DFT results

r2SCAN+rVV10 gives frohbergite (iron ditelluride) a volume per atom of 20.9 A^3/atom. As measured, it has a volume of 21.44 Å³/atom (diffraction).